First-principles data

GaInS3 (R32, #155) by DFT-PBE → volume 20.8 Å³/atom
BaLi4P2 (I41/amd, #141), neutral Li-on-P antisite defect, 28-site supercell by DFT-PBEsol (remark: doubtful: the moment doesn't fit the electron count, so bands are partly filled on this k-mesh) → net spin moment of the cell 0.890 μB, largest spin moment on one atom 0.021 μB
cubic SrCl2, (1 1 0) face, 22.0 Å slab by DFT-PBEsol → electron affinity 1.47 eV
TiHf3O8 (I-42m, #121), neutral O vacancy (3-fold site), 24-site supercell by HSE03 → calculated widest gap near the Fermi level 2.948 eV, calculated gap between filled and empty levels 1.091 eV
HfSiO4 (I41/amd) by PET-OMat-S (machine-learned potential) → volume 11.0 Å³/atom; vs measured: volume 10.73 Å³/atom (diffraction)
NiLaSi2 (Cmcm, #63), (0 0 1) face, 6.1 Å slab by DFT (r2SCAN) → surface energy 1.42 J/m2
open-framework Si (Si24) (Cmcm, #63), (0 0 1) face, 12.8 Å film with H-terminated surfaces by AM05 → calculated band gap 0.52 eV; vs measured: bulk Si (Si24, orthorhombic, Cmcm): band gap 1.3 eV (direct, approximate value)
alpha′-InAg3 (Pm-3m, #221) by PW91 (remark: doubtful) → density of states within about 0.4 eV of the Fermi level 0.342 states/eV per atom